First-principles data

Task: estimate the BLYP result for zircon terbium vanadate.
Answer: rigidity modulus μ of the isotropic aggregate 48.2 GPa, polycrystalline Young's modulus E 128 GPa, effective isotropic Poisson ratio 0.323, C11 215 GPa, C12 39.0 GPa and C13 77.7 GPa
When it is measured, the C11 is 240 GPa and the C12 is 55 GPa.

Q: What does BEEF-vdW give for zinc-blende aluminum phosphide (No. 216)?
A: The rigidity modulus μ of the isotropic aggregate is 49.1 GPa, the polycrystalline Young's modulus E is 123 GPa, the effective isotropic Poisson ratio is 0.255, the C11 is 128 GPa, the C12 is 61.4 GPa and the C13 is 61.4 GPa.

Q: What does B3LYP give for LiSAF (LiSAF)?
A: The rigidity modulus μ of the isotropic aggregate is 31.3 GPa, the polycrystalline Young's modulus E is 80.2 GPa, the effective isotropic Poisson ratio is 0.282, the C11 is 100 GPa, the C12 is 36.5 GPa and the C13 is 44.0 GPa.
Experiment gives it a Young's modulus of 109 GPa (trigonal, 300 K).

Q: What does r2SCAN+rVV10 give for yttrium iron garnet (YIG)?
A: The rigidity modulus μ of the isotropic aggregate is 75.8 GPa, the polycrystalline Young's modulus E is 198 GPa, the effective isotropic Poisson ratio is 0.306, the C11 is 273 GPa, the C12 is 118 GPa and the C13 is 118 GPa.
Measurements on it find a shear modulus of 78.1 GPa (garnet, 296 K, Hill average of single-crystal stiffnesses), a Young's modulus of 200.6 GPa (garnet, 298 K, Hill average of single-crystal stiffnesses), a Poisson's ratio of 0.29, a C11 of 269 GPa (garnet, single crystal, 300 K) and a C12 of 110.6 GPa (garnet, 298 K).

Task: estimate the PBE0 result for nickel orthosilicate (No. 227).
Answer: rigidity modulus μ of the isotropic aggregate 110 GPa, polycrystalline Young's modulus E 283 GPa, effective isotropic Poisson ratio 0.290, C11 372 GPa, C12 151 GPa and C13 151 GPa
In the lab, it shows a shear modulus of 106 GPa (spinel, single crystal, 298 K), a C11 of 366 GPa (single crystal, 293 K, Brillouin spectroscopy) and a C12 of 155 GPa (spinel, single crystal, 298 K). In the lab, Ni2SiO4 (olivine, Pnma) shows a Poisson's ratio of 0.29 (single crystal, 298 K, Hill average of single-crystal constants, Brillouin scattering).

Task: estimate the PBE0 result for diamond (carbon).
Answer: rigidity modulus μ of the isotropic aggregate 564 GPa, polycrystalline Young's modulus E 1209 GPa, effective isotropic Poisson ratio 0.0721, C11 1139 GPa, C12 137 GPa and C13 137 GPa
As measured, it has a shear modulus of 532.6 GPa (diamond, single crystal, GHz-ultrasonic interferometry), a Young's modulus of 1100 GPa (diamond, bulk), a Poisson's ratio of 0.07 (diamond, CVD), a C11 of 1076 GPa (diamond, 300 K) and a C12 of 130 GPa (diamond).

Task: estimate the GGA-PBEsol result for rutile cobalt(II) fluoride.
Answer: rigidity modulus μ of the isotropic aggregate 36.9 GPa, polycrystalline Young's modulus E 100 GPa, effective isotropic Poisson ratio 0.357, C11 132 GPa, C12 104 GPa and C13 97.6 GPa
Experiment gives CoF2 (P42/mnm) a shear modulus of 39.2 GPa (single crystal, Voigt-Reuss-Hill average of measured single-crystal constants) and a Poisson's ratio of 0.347 (rutile, 298 K, Hill average from single-crystal elastic constants, ultrasonic pulse).

Task: estimate the HSEsol result for PbBi2S4 (Pnma).
Answer: rigidity modulus μ of the isotropic aggregate 23.5 GPa, polycrystalline Young's modulus E 57.1 GPa, effective isotropic Poisson ratio 0.213, C11 36.4 GPa, C12 27.8 GPa and C13 2.2 GPa

Task: estimate the MS2 result for Co3Al2Si3O12 (No. 230).
Answer: rigidity modulus μ of the isotropic aggregate 93.2 GPa, polycrystalline Young's modulus E 240 GPa, effective isotropic Poisson ratio 0.285, C11 313 GPa, C12 121 GPa and C13 121 GPa

Q: What does revTPSS give for SrIn2As2 (No. 194)?
A: The rigidity modulus μ of the isotropic aggregate is 28.6 GPa, the polycrystalline Young's modulus E is 70.8 GPa, the effective isotropic Poisson ratio is 0.241, the C11 is 85.6 GPa, the C12 is 26.2 GPa and the C13 is 25.9 GPa.

Task: estimate the HSE06 result for AlB2-type ZrB2 (P6/mmm).
Answer: rigidity modulus μ of the isotropic aggregate 253 GPa, polycrystalline Young's modulus E 570 GPa, effective isotropic Poisson ratio 0.125, C11 608 GPa, C12 55.0 GPa and C13 122 GPa
In the lab, it shows a shear modulus of 220 GPa (ceramic), a Young's modulus of 500 GPa (ceramic, 298 K), a Poisson's ratio of 0.14 (298 K), a C11 of 568 GPa (hexagonal), a C12 of 56.9 GPa (single crystal, 300 K) and a C13 of 120.5 GPa (single crystal, 300 K).

Task: estimate the rVV10 result for MgCu2-type cerium dialuminide.
Answer: rigidity modulus μ of the isotropic aggregate 48.9 GPa, polycrystalline Young's modulus E 119 GPa, effective isotropic Poisson ratio 0.217, C11 144 GPa, C12 33.5 GPa and C13 33.5 GPa
When it is measured, the Poisson's ratio is 0.168.

Task: estimate the r2SCAN+rVV10 result for NASICON-type RbTi2(PO4)3.
Answer: rigidity modulus μ of the isotropic aggregate 61.7 GPa, polycrystalline Young's modulus E 159 GPa, effective isotropic Poisson ratio 0.292, C11 176 GPa, C12 72.8 GPa and C13 112 GPa

Q: What does LAK give for beryllium aluminate (No. 62)?
A: The rigidity modulus μ of the isotropic aggregate is 166 GPa, the polycrystalline Young's modulus E is 403 GPa, the effective isotropic Poisson ratio is 0.215, the C11 is 448 GPa, the C12 is 124 GPa and the C13 is 106 GPa.
When it is measured, the shear modulus is 160 GPa (chrysoberyl, single crystal, 298 K, isotropic average), the Young's modulus is 470 GPa (chrysoberyl, single crystal, approximate value) and the Poisson's ratio is 0.3.

Q: What does vdW-DF2 give for niobium (No. 229)?
A: The rigidity modulus μ of the isotropic aggregate is 21.9 GPa, the polycrystalline Young's modulus E is 62.7 GPa, the effective isotropic Poisson ratio is 0.433, the C11 is 216 GPa, the C12 is 125 GPa and the C13 is 125 GPa.
When it is measured, the shear modulus is 37.5 GPa (bcc), the Young's modulus is 100 GPa (bcc, 293 K), the Poisson's ratio is 0.39 (298 K), the C11 is 246 GPa (cubic, single crystal, 298 K) and the C12 is 135 GPa (single crystal, 300 K).

Q: What does PBE0 give for zinc-blende cadmium sulfide?
A: The rigidity modulus μ of the isotropic aggregate is 18.7 GPa, the polycrystalline Young's modulus E is 50.8 GPa, the effective isotropic Poisson ratio is 0.359, the C11 is 74.1 GPa, the C12 is 53.0 GPa and the C13 is 53.0 GPa.
In experiments on CdS (P63mc), the Poisson's ratio is 0.364 (isotropic average of measured elastic constants). In experiments on CdS (hexagonal, P63mc), the shear modulus is 15 GPa (polycrystal, 293 K) and the Young's modulus is 42 GPa (polycrystal, 293 K).

Q: What does optB88-vdW give for magnesite (magnesium carbonate) (No. 167)?
A: The rigidity modulus μ of the isotropic aggregate is 68.5 GPa, the polycrystalline Young's modulus E is 171 GPa, the effective isotropic Poisson ratio is 0.246, the C11 is 257 GPa, the C12 is 72.9 GPa and the C13 is 58.1 GPa.
In the lab, it shows a shear modulus of 68 GPa (magnesite, single crystal, 298 K, isotropic average), a Young's modulus of 169.7 GPa (magnesite), a Poisson's ratio of 0.247 (magnesite), a C11 of 259 GPa (magnesite, 298 K), a C12 of 75.6 GPa (ultrasonic) and a C13 of 58.8 GPa (magnesite).

Q: What does HSE06 give for rock-salt HfC (Fm-3m)?
A: The rigidity modulus μ of the isotropic aggregate is 202 GPa, the polycrystalline Young's modulus E is 477 GPa, the effective isotropic Poisson ratio is 0.179, the C11 is 533 GPa, the C12 is 106 GPa and the C13 is 106 GPa.
Experimentally, it has a shear modulus of 193 GPa (B1 NaCl), a Young's modulus of 424 GPa (rock salt), a Poisson's ratio of 0.18 (cubic), a C11 of 500 GPa (B1 NaCl, 298 K) and a C12 of 114 GPa (B1 NaCl, 298 K).

Task: estimate the r²SCAN result for zirconium silicate (No. 141).
Answer: rigidity modulus μ of the isotropic aggregate 107 GPa, effective isotropic Poisson ratio 0.296, C11 418 GPa, C12 65.5 GPa and C66 48.6 GPa
In experiments on it, the shear modulus is 108.92 GPa (zircon, single crystal, 298 K, Hill average from single-crystal elastic constants, ultrasonic pulse), the Poisson's ratio is 0.25 (zircon, 298 K), the C11 is 423.7 GPa (zircon, single crystal, nonmetamict), the C12 is 69.2 GPa (zircon) and the C66 is 48.5 GPa (zircon).

Q: What does AM05 give for hexagonal close-packed ruthenium?
A: The rigidity modulus μ of the isotropic aggregate is 221 GPa, the polycrystalline Young's modulus E is 548 GPa, the effective isotropic Poisson ratio is 0.241, the C11 is 639 GPa, the C12 is 207 GPa and the C13 is 191 GPa.
In experiments on Ru (P63/mmc), the shear modulus is 191.1 GPa (single crystal, Hill average of measured single-crystal constants), the Young's modulus is 432 GPa (hcp), the Poisson's ratio is 0.25 (hcp, 298 K, annealed), the C11 is 562.6 GPa (hcp), the C12 is 187.2 GPa and the C13 is 168.2 GPa (hcp, single crystal, 298 K, adiabatic).

Q: What does r2SCAN+rVV10 give for chalcopyrite copper gallium diselenide?
A: The rigidity modulus μ of the isotropic aggregate is 32.1 GPa, the polycrystalline Young's modulus E is 83.9 GPa, the effective isotropic Poisson ratio is 0.309, the C11 is 99.7 GPa, the C12 is 59.5 GPa and the C13 is 60.3 GPa.

Task: estimate the r2SCAN+rVV10 result for spinel manganese ferrite (No. 227).
Answer: rigidity modulus μ of the isotropic aggregate 60.9 GPa, polycrystalline Young's modulus E 164 GPa, effective isotropic Poisson ratio 0.344, C11 228 GPa, C12 148 GPa and C13 148 GPa

Q: What does r2SCAN+D4 give for perovskite KZnF3 (Pm-3m)?
A: The rigidity modulus μ of the isotropic aggregate is 40.5 GPa, the polycrystalline Young's modulus E is 105 GPa, the effective isotropic Poisson ratio is 0.296, the C11 is 148 GPa, the C12 is 55.2 GPa and the C13 is 55.2 GPa.
In the lab, it shows a shear modulus of 39.2 GPa (perovskite, 295 K, Hill average of measured single-crystal constants, ultrasonic pulse), a Poisson's ratio of 0.289 (cubic perovskite, 295 K, Hill average of measured single-crystal elastic constants, ultrasonic pulse), a C11 of 134.5 GPa and a C12 of 52.7 GPa.

Task: estimate the SCAN result for scheelite hafnium germanate.
Answer: rigidity modulus μ of the isotropic aggregate 106 GPa, polycrystalline Young's modulus E 277 GPa, effective isotropic Poisson ratio 0.312, C11 456 GPa, C12 189 GPa and C13 149 GPa